## C3O6N8 (P2_12_12, #18)
r²SCAN+rVV10 results
mean atomic volume: 12 Å³ per atom
experiment: volume 12.33 Å³/atom (130 K, diffraction)

## SbAsSe3 (Pnma, #62), (001) slab
r²SCAN results
surface energy: 0.1 J m-2

## In2AgZr (P4/mmm, #123)
r²SCAN, quasi-harmonic to first order results
mean linear thermal expansion coefficient at 300 K from r2SCAN: 13.8 ppm/°C
mean αL (r²SCAN, 300–1000 K): 14.2 ppm/°C
average Grüneisen parameter at 300 K (r2SCAN): 2.01
constant-volume thermal pressure coefficient at 300 K from the r2SCAN functional: 3.92 MPa/K

## AlRh3Y2 (R-3m, #166)
r²SCAN+rVV10 results
shear modulus μ: 52 GPa
E-modulus: 140 GPa

## AlZnSbTe (R3m, #160)
r²SCAN+rVV10 results
calculated direct band gap: 1.53 eV

## CsCl-type CoTi, (110) slab
r²SCAN results
remark: on (110), next to Co and Ti
E_ads(dissociated H2O, adjacent fragments, r2SCAN): -2.98 eV

## NaCl-type YS, (100) slab
r²SCAN+rVV10 results
WF: 2.3 eV

## CuHf4Si3 (Pmm2, #25)
r²SCAN+rVV10 results
elongation of the equilibrium crystal habit: 1.03
ECS flatness: 1.02
mean surface energy of the equilibrium morphology: 2.093 J m-2
energy of formation for a particle 5 nanometres in size: -0.447 eV atom⁻¹
Wulff shape sphericity Ψ: 0.90